DFT results

compound, space group, case, experimental value, functional, volume per atom [Å³/atom]
Nb2Se3, P21/m, +3.6% biaxial strain in the (100) plane, unstrained Nb2Se3 (P21/m): volume = 20.02 Å³/atom (diffraction), PBEsol, 20.3
antifluorite dimagnesium silicide, -, -, volume = 21.22 Å³/atom (diffraction), PET-MAD-S 1.6 (machine-learned potential), 21.1
Cu3IrGa8, "Pm-3m, No. 221", -, -, PET-OMat-S (machine-learned potential), 16.9
Mg4Sc6HfZr, I4/mmm, +1% biaxial strain in the (001) plane, -, PET-MAD-S 1.6 (machine-learned potential), 23.8
LaBiO2, R-3m, -, -, MACE-MPA-0 (machine-learned potential), 21.1
C6H14N8NiO2, "P2_1/c, No. 14", at a pressure of 2 GPa, "C6H14N8NiO2 (P21/c) at ambient pressure: volume = 8.97 Å³/atom (100 K, diffraction)", r²SCAN+rVV10, 7.8
Ga3AlSe3S, P3m1, -1.5% biaxial strain in the (0001) plane, -, r²SCAN+D3(BJ), 23.2
InGa2BP4, "Imm2, No. 44", -, -, r2SCAN, 19.2
LaRh2O6, "P-31m, No. 162", biaxially strained by -1.2% in the (10-10) plane, -, MACE-MPA-0 (machine-learned potential), 13.5
NbRhAuZn, "I-4m2, No. 119", -, -, r2SCAN, 15.5
Pb3ZnS4, "Pmn2_1, No. 31", -, -, HSE06, 25.6
CaCuP, "Amm2, No. 38", -, -, HSE06, 18.8